Compound  Symmetry  System  lab value  Theory  Volume [Å³/atom]
CdHgZn4S6  P3m1  -  -  PET-OMAD-S+D3(BJ) (machine-learned potential)  20
Au4Cu3Zn  I4/mmm  -  -  MS-B86bl  15
Be2Cd3SSe4  I-4m2  (001) biaxial strain, ε = -1.5%  -  HSE06  23
Ti5Fe4Ir  P4/mmm  -  -  SevenNet-0 (machine-learned potential)  13
MnRuRhGa  R3m  pressurized to 3 GPa  -  PBEsol  13
NbMoPt6  P4/mmm  (001) biaxial strain, ε = -1.5%  -  PET-OMat-S (machine-learned potential)  16
ordered NbPtS3.5Te0.5  Pm  -  -  r²SCAN+D3(BJ)  21
Ti6PtIn  Pm-3  pressurized to 3 GPa  -  r2SCAN  16
Pb4Sn3S7  Imm2  -1.5% uniaxial strain along [100]  -  HSE12  25
Sr3As2 (tristrontium diarsenide)  Immm  -  -  optB88-vdW  40
VWMoMn  P42/mmc  -  -  SevenNet-l3i5 (machine-learned potential)  14
Au8Mg3  C2/m  -  -  HSE06  17
ZnAuAlTe4  I-4  -  -  PBEsol  29
YGeTaO6  P312  (0001) biaxial strain, ε = -2%  -  r2SCAN  12
VNi  P4/mmm  -  -  MEAM (force field)  12
C10H16N4O4  P21/c  pressurized to 1 GPa  C10H16N4O4 (P21/c) at ambient pressure: volume 8.65 Å³/atom (100 K, diffraction)  HSE06+D3(BJ)  9